Calculated properties

With HSE03, we obtain for IrCoZnGa in F-43m a calculated band gap of 0.00 eV.
Experimentally, unstrained MgO (Fm-3m) has a band gap of 7.8 eV. With HSE06, we obtain for MgO in Fm-3m (+1% uniaxial strain along [001]) a calculated band gap of 6.51 eV.
Calculations on TaNbPd2 in P4mm with PBEsol yield a density of states within about 0.2 eV of the Fermi level of 0.689 states/eV per atom, a mean Fermi velocity of 3.938 10⁵ m/s, a shear modulus (Hill average) of 47.34 GPa, a Young's modulus (Hill average) of 132.4 GPa, an elastic constant C11 of 248.9 GPa and an elastic constant C12 of 241.7 GPa.
Calculations on ZrLa2MgO6 in R-3 (constrained to the MgLa2TiO6 lattice) with MACE-MPA-0 (machine-learned potential) (remark: without LO-TO splitting) yield a highest zone-center phonon of 755 cm⁻¹.
With PBEsol, we obtain for Ag3ZnPt4La2 in C222 ((100) biaxial strain, ε = +2%) a density of states within about 0.2 eV of the Fermi level of 0.364 states/eV per atom, an energy relative to the unstrained cell of 9.085 meV/atom and a mean in-plane stress, positive in tension of 3.573 GPa.
Calculations on VTi5C6 in P-3m1 with PBEsol yield a lowest optical phonon at the zone centre (negative if imaginary) of 125.7 cm⁻¹, a resistivity from phonons at 300 K (in the basal plane) of 36.92 μΩ cm, a resistivity from phonons at 300 K (along c) of 34.72 μΩ cm, an electron-phonon coupling constant λ of 0.415 and an electrons' mean free path at 300 K of 6.723 nm.
With r2SCAN, we obtain for Hg3Cd2S3Se2 in Imm2 (+2.4% equibiaxial strain in (001), other strain components zero) (remark: without LO-TO splitting) a highest zone-center phonon of 246 cm⁻¹.
Calculations on P2Se5 in Fdd2 (on the lattice of As2Se5) with HSE06 yield a calculated band gap of 2.91 eV.
With LDA, we obtain for BeSe in P4/nmm a lowest optical phonon at the zone centre (negative if imaginary) of 131.5 cm⁻¹.
Calculations on Al3InAs2Sb2 in Cm with PBEsol (remark: doubtful) yield a mean electronic relative permittivity of 12.09 and a long-wavelength refractive index (mean over directions) of 3.477.
Calculations on Al3Rh2Mn in P4/mmm ((001) biaxial strain, ε = -1.5%) with revTPSS yield a density of states within about 0.2 eV of the Fermi level of 0.290 states/eV per atom, a spin polarisation near the Fermi level of -7.02 % and a largest spin moment on one atom of 2.473 μB.
With SCAN+rVV10, we obtain for ordered Mg0.75Zn0.25O in Pm-3m (under an applied pressure of 20 GPa) a volume of 8.5 Å³ per atom.
With r2SCAN, we obtain for SnPb2CaTe4 in P4/mmm ((001) biaxial strain, ε = -1.2%) an energy relative to the unstrained cell of 3.783 meV/atom and a mean in-plane stress, positive in tension of -1.542 GPa.
With PBEsol, we obtain for TiHfMg2N4 in P2/m (remark: doubtful) an electron effective mass of 0.39 electron masses.
With HSE06, we obtain for PtCaSiGe2 in I4mm ((110) biaxial strain, ε = +2.4%) a lowest optical phonon at the zone centre (negative if imaginary) of 97.62 cm⁻¹.
With PBEsol, we obtain for Al2GaZn2 in P-3m1 (remark: without LO-TO splitting) a highest zone-center phonon of 245 cm⁻¹.
Calculations on CuV2S4 in Imm2 (under an applied pressure of 5 GPa) with PBEsol (remark: without LO-TO splitting) yield a highest zone-center phonon of 565 cm⁻¹.
Calculations on ZnNb5 in P-62m with r2SCAN+SOC yield a density of states within about 0.2 eV of the Fermi level of 1.240 states/eV per atom.
With r2SCAN, we obtain for BaGeTe2 in R-3m (remark: doubtful) a hole mass (harmonic mean over directions) of 0.541 m_e.
Calculations on Ca3Ag2Cu in Cmmm with PET-MAD-S 1.6 (machine-learned potential) yield a shear modulus (Hill average) of 13.67 GPa, a Young's modulus (Hill average) of 37.14 GPa, a Poisson's ratio (Hill average) of 0.358, a longitudinal speed of sound in a polycrystal of 3.660 km/s, a transverse speed of sound in a polycrystal of 1.719 km/s and an elastic Debye temperature of 200.0 K.
Calculations on CsRb2Ir3S6 in Cm (-1% biaxial strain in the (001) plane) with DD-RSH-CAM yield a calculated band gap of 2.74 eV.
Calculations on HfPb2O4 in P42/mbc with N12 yield a hole mass (harmonic mean over directions) of 1.034 m_e.
With r2SCAN, we obtain for HfV2In4 in I4/mmm a density of 9.122 g/cm³, a mean distance to the nearest neighbour of 2.828 Å, a lattice constant a of 6.982 Å, a lattice constant c of 5.524 Å and a mean distance from the In site to its 9 nearest neighbours of 2.877 Å.
Calculations on CuPt3 in I4/mmm with PBEsol yield a resistivity from phonons at 300 K (in the basal plane) of 18.05 μΩ cm, a resistivity from phonons at 300 K (along c) of 27.28 μΩ cm, an electron-phonon coupling constant λ of 0.456 and an electrons' mean free path at 300 K of 5.534 nm.